| crystal | space group | system | functional | remark | volume per atom [Å³ per atom] | experiment |
|---|---|---|---|---|---|---|
| MgCdSSe | R3m | - | PET-OMat-S (machine-learned potential) | - | 21 | - |
| AlCo$_{2}$Ga | No. 123 | - | MACE-MPA-0 (machine-learned potential) | - | 12 | - |
| AlNiZr | No. 189 | under biaxial strain of -4.5% in the (0001) plane | PET-MAD-S 1.6 (machine-learned potential) | - | 16 | - |
| Li$_{2}$NbO$_{6}$Ta | No. 148 | - | PET-OMAD-S (machine-learned potential) | - | 11 | - |
| Al$_{2}$CoCu | No. 123 | - | PET-OMat-S (machine-learned potential) | - | 12 | - |
| Ge$_{2}$S$_{5}$SiSn | No. 8 | - | MACE-MPA-0 (machine-learned potential) | - | 22 | - |
| GdMnO$_{3}$ | No. 167 | - | PBE | not the ground state | 12 | GdMnO3 (Pnma): volume 11.59 Å³/atom (diffraction) |
| Re$_{7}$W | No. 47 | +1.5% strain applied along the [100] axis | EAM (force field) | - | 15 | - |
| Al$_{5}$P$_{4}$Sb | No. 82 | - | revPBE+D3 | - | 22 | - |
| HfN$_{6}$V$_{5}$ | No. 187 | - | PBEsol | - | 9 | - |
| MoS$_{4}$W | No. 187 | +1.5% strain applied along the [0001] axis | PET-OMAD-S+D3(BJ) (machine-learned potential) | - | 17 | - |
| cristobalite-type AsBO$_{4}$ | - | under biaxial strain of +1.5% in the (110) plane | PET-OMat-S (machine-learned potential) | - | 12 | unstrained AsBO4 (I-4): volume 11.26 Å³/atom (diffraction) |
| MgTe$_{6}$Zn$_{5}$ | No. 146 | - | SevenNet-0 (machine-learned potential) | - | 30 | - |
| Cl$_{6}$Cs$_{2}$PbSn | No. 83 | - | RPBE | - | 37 | - |
| LiSbZn | No. 129 | under biaxial strain of +0.5% in the (100) plane | MACE-MPA-0 (machine-learned potential) | - | 21 | - |
| TiSnSi2O8 | P3 | at 3 GPa | LDA | - | 17 | - |
| GeO$_{8}$Si$_{2}$Ti | No. 71 | - | r²SCAN | - | 9 | - |
| O$_{4}$SiTi | No. 109 | - | MACE-MPA-0+D3(BJ) (machine-learned potential) | - | 9 | - |
| FePd$_{2}$Pt | No. 47 | +0.8% strain applied along the [010] axis | SevenNet-l3i5 (machine-learned potential) | - | 15 | - |
| PbGePAs | R3m | - | PBE+D3(BJ) | - | 29 | - |
| Be$_{12}$V | No. 139 | - | PBE | - | 8 | - |
| 2H-MoS$_{2}$ | - | under 0.5 GPa pressure | GFN1-xTB (tight binding) | doubtful: it relaxed to a cell whose proportions differ from the given one's by over 8% | 18 | MoS2 (P63/mmc) at ambient pressure: volume 17.73 Å³/atom (diffraction) |
| AlIn3Sb2N2 | Cmm2 | at 3 GPa | LDA | - | 21 | - |
| NaYPd10 | P6/mmm | +0.8% uniaxial strain along [0001] | PBEsol | - | 17 | - |